Experimentally, InI (Cmcm) has a volume of 37.35 Å³/atom (diffraction). We ran DFT-PBE on InI (F-43m) and found that its atomic volume is 61 Å3/atom.
We ran PET-OMat-S (machine-learned potential) on L12 Pd3Fe (Pm-3m) and found that its atomic volume is 15 Å3/atom.
Measurements on LiCrS2 (P-3m1) find a volume of 15.57 Å³/atom (diffraction). We ran DFT-PBEsol on LiCrS2 (C2/m) and found that its atomic volume is 15 Å3/atom.
When Zr3Si3N8 (R3) (uniaxially strained by +0.8% along [0001]) is calculated with DFT-PBE, the atomic volume is 12 Å3/atom.
When Ge2Sb2Se2Te3 (Cm) (uniaxially strained by +1% along [100]) is calculated with PET-OMat-S (machine-learned potential), the atomic volume is 31 Å3/atom.
We ran SevenNet-l3i5 (machine-learned potential) on Mg3PAs (Pmm2) (-3% biaxial strain in the (010) plane) and found that its atomic volume is 22 Å3/atom.
We ran PET-OMat-S+D3(BJ) (machine-learned potential) on MgCd3Zn2S6 (P3m1) (-1% biaxial strain in the (0001) plane) and found that its atomic volume is 22 Å3/atom.
We ran DFT-PBE on NaNbOH3 (P-1) (at a pressure of 6 GPa) and found that its atomic volume is 10 Å3/atom.